[r²SCAN+U] Cs3Co2O5 (space group C2/m): max. atomic moment = 2.76 μB, net magnetization = 0.00 T, E(lowest non-FM order) − E(FM) = -126 meV per magnetic atom
[r²SCAN] Fe4N3 (space group Pm-3m): max. atomic moment = 3.08 μB, net magnetization = 2.22 T, magnitude of the spin polarisation P at the Fermi energy = 30 %, E(lowest non-FM order) − E(FM) = 7.3 meV per magnetic atom
[LDA] Ti2CuBe3 (space group R-3m): max. atomic moment = 0.64 μB, net magnetization = 0.34 T, magnitude of the spin polarisation P at the Fermi energy = 40 %, E(lowest non-FM order) − E(FM) = 9 meV per magnetic atom [expt.: TiBe1.5Cu0.5 (alloy, Fd-3m): saturation moment per atom = 0.08 μB (from spontaneous magnetization)]
[GGA-PBE] B2 GdZn: max. atomic moment = 7.14 μB, net magnetization = 1.86 T, magnitude of the spin polarisation P at the Fermi energy = 15 %, E(lowest non-FM order) − E(FM) = 29 meV per magnetic atom [expt.: net moment = 3.68 μB/atom (at 5 K, from magnetisation curves, on a polycrystal)]
[r²SCAN+U] MnCrF5 (space group C2/c) (remark: the magnetic order is undecided): max. atomic moment = 4.18 μB, net magnetization = 1.03 T, E(lowest non-FM order) − E(FM) = 0.0 meV per magnetic atom
[r²SCAN] ThCo2Si2 (space group I4/mmm): max. atomic moment = 0.82 μB, net magnetization = 0.22 T, magnitude of the spin polarisation P at the Fermi energy = 12 %
[GGA-PBE] Co7PN (space group F-43m): max. atomic moment = 1.95 μB, net magnetization = 1.05 T, magnitude of the spin polarisation P at the Fermi energy = 41 %, E(lowest non-FM order) − E(FM) = 25 meV per magnetic atom
[r²SCAN] Fe2CuBe3 (space group C2/m): max. atomic moment = 2.41 μB, net magnetization = 0.00 T, magnitude of the spin polarisation P at the Fermi energy = 0.0 %, E(lowest non-FM order) − E(FM) = -9 meV per magnetic atom
[r²SCAN] SrMgMnSb2 (space group C2): max. atomic moment = 4.33 μB, net magnetization = 0.00 T, E(lowest non-FM order) − E(FM) = -125 meV per magnetic atom
[r²SCAN] Ti3Fe3SiAs2 (space group P-62m): max. atomic moment = 2.12 μB, net magnetization = 0.18 T, magnitude of the spin polarisation P at the Fermi energy = 5 %, E(lowest non-FM order) − E(FM) = -75 meV per magnetic atom
[r²SCAN+U+rVV10] orthorhombic perovskite NaMnF3: max. atomic moment = 4.23 μB, net magnetization = 0.00 T, E(lowest non-FM order) − E(FM) = -24 meV per magnetic atom
[r²SCAN+U] WI3 (space group P63/mcm): max. atomic moment = 2.24 μB, net magnetization = 0.00 T, E(lowest non-FM order) − E(FM) = -129.1 meV per magnetic atom
[r²SCAN] Co5NbO8 (space group R-3m): max. atomic moment = 2.48 μB, net magnetization = 0.16 T, magnitude of the spin polarisation P at the Fermi energy = 87 %, E(lowest non-FM order) − E(FM) = -76 meV per magnetic atom
[r²SCAN+U+rVV10] Mn2IBrCl2 (space group R3m): max. atomic moment = 4.53 μB, net magnetization = 0.00 T, E(lowest non-FM order) − E(FM) = -1 meV per magnetic atom
[r²SCAN] CaLaNi10 (space group Immm): max. atomic moment = 0.56 μB, net magnetization = 0.30 T, magnitude of the spin polarisation P at the Fermi energy = 60 %, E(lowest non-FM order) − E(FM) = 35 meV per magnetic atom
[r²SCAN] TaWFeB2 (space group Cmmm): max. atomic moment = 2.15 μB, net magnetization = 0.00 T, magnitude of the spin polarisation P at the Fermi energy = 0.0 %, E(lowest non-FM order) − E(FM) = -28 meV per magnetic atom